| Formula | Space group | Case | expt. | Theory | Remark | Result |
|---|---|---|---|---|---|---|
| zinc blende AlN co-doped with 4.17% Mg and 4.17% Hf on the cation sites | - | fully relaxed, single Al44Mg2Hf2N48 SQS | - | DFT-PBEsol | not checked against measurements | lattice parameter a 4.413 Å |
| wurtzite AlN alloyed with Zn and Ti at 16.7% and 16.7% of the cation sites, respectively | - | fully relaxed, single Al32Zn8Ti8N48 SQS | - | r2SCAN+rVV10 | not checked against measurements | lattice parameter a 3.164 Å; lattice parameter c 5.029 Å |
| polar orthorhombic (Pca21) ZrO2 with Be on 9.38% of the cation sites and compensating vacancies on 4.69% of the O sites | - | stress-free, one quasi-random Zr29Be3O61 cell | - | r2SCAN+rVV10 | not checked against measurements; a more distorted form of the stress-free polar phase is lower | lattice parameter a 5.247 Å; lattice constant b 5.068 Å; lattice parameter c 5.083 Å |
| orthorhombic Ru3La2Ge5 | Ibam | lattice parameters ordered b > a > c | a = 10, b = 12.51, c = 5.92 Å (on the paper's own axes) | DFT-r2SCAN | - | lattice parameter a 10.031 Å; lattice parameter b 12.555 Å; c 5.930 Å |